Calculated properties

Ti3Ni2Al11 in I4/mmm / r2SCAN meta-GGA / bulk modulus K: 124 GPa
chalcopyrite MgSnAs2 in I-42d, no. 122 / DFT (PBE) / ρ_calc: 4.26 g cm⁻³ / signed distance to the hull of all other phases (positive above): -13 meV/atom / cohesive energy: 2.97 eV atom⁻¹
LiEuSb in P-6m2 / r²SCAN+rVV10 / E_form: -1.0 eV atom⁻¹
CdSnAs2 in Pmc21 / DFT (PBE) / atomic volume: 29 Å3/atom
BaMn2N2 in I4/mmm, no. 139 / r2SCAN meta-GGA / signed distance to the hull of all other phases (positive above): 12 meV/atom
Ta2WSi6 in C222 / r2SCAN meta-GGA / ρ_calc: 9.39 g cm⁻³ / signed distance to the hull of all other phases (positive above): 30 meV/atom / cohesive energy: 6.15 eV atom⁻¹ / Fermi-level density of states: 0.25 per eV per atom
MgMn3Sn2 in P4mm / r2SCAN meta-GGA / magnetization M: 0.0 Bohr magnetons per atom
MgRu4Sn3 in Im-3m / r2SCAN meta-GGA / atomic volume: 16 Å3/atom
As3SeS5I in P-1 / r²SCAN+D4 / computed band gap: 1.6 eV
Cs2GdInSe4 in I-42m, no. 121 / r²SCAN+rVV10 / atomic volume: 34 Å3/atom
AgZn2InTe4 in I-42m, no. 121 / HSE06 hybrid DFT / computed smallest direct band-gap energy Eg,dir: 1.46 eV / ρ_calc: 5.69 g cm⁻³ / signed distance to the hull of all other phases (positive above): 9 meV/atom
PmHg6Zn in Fm-3m, no. 225 / r2SCAN meta-GGA / ρ_calc: 12.00 g cm⁻³ / signed distance to the hull of all other phases (positive above): 165 meV/atom / Fermi-level density of states: 0.73 per eV per atom
V2O3 in Cmc21 / r²SCAN+U / maximum on-site magnetic moment: 1.44 Bohr magnetons / magnetization: 0.58 T / energy of the lowest non-ferromagnetic order relative to the ferromagnetic state: 10 meV per magnetic atom; vs observed: V2O3 (monoclinic, C2/c): ordered moment 1.2 μB (for V, antiferromagnetic phase)
BaMg2P2 in P-3m1 / LAK / E_form: -1.1 eV atom⁻¹
GdZnAl in P63mc, no. 186 / r2SCAN meta-GGA / shear modulus of elasticity: 58.2 GPa / elastic modulus (E): 138 GPa
cubic perovskite LiBaF3 / DD-r²SCANH with spin-orbit coupling / computed band gap: 11.5 eV; vs observed: optical gap 10.08 eV (single crystal, VUV absorption edge)
Mn3ScAl4O12 in Im-3, no. 204 / r²SCAN+U / bulk modulus K: 232 GPa
Na2InSbS4 in P2/m, no. 10, ion: Na, by: vacancy, directions: 1 / a learned potential (on structures that it relaxed and DFT didn't) / activation energy for sodium migration by the vacancy mechanism along the most favourable path, from a machine-learned interatomic potential: 0.45 eV
Li3RuO3 in P1, no. 1 / r2SCAN meta-GGA / E_form: -1.6 eV atom⁻¹
ZnCo2S4 in C2/m, no. 12 / r2SCAN meta-GGA / magnetization M: 0.0 Bohr magnetons per atom
Cd2Os(CN)6 in P-31m, no. 162 / r2SCAN meta-GGA / ρ_calc: 4.09 g cm⁻³ / signed distance to the hull of all other phases (positive above): 114 meV/atom / cohesive energy: 5.54 eV atom⁻¹
Ra2ThTiO6 in Amm2 / r²SCANh / computed band gap: 4.5 eV
RbKO in R-3m, no. 166 / r2SCAN meta-GGA / E_form: -1.1 eV atom⁻¹
NaLiMn3S4 in Fmm2, no. 42 / r2SCAN meta-GGA / computed smallest direct band-gap energy Eg,dir: 2.29 eV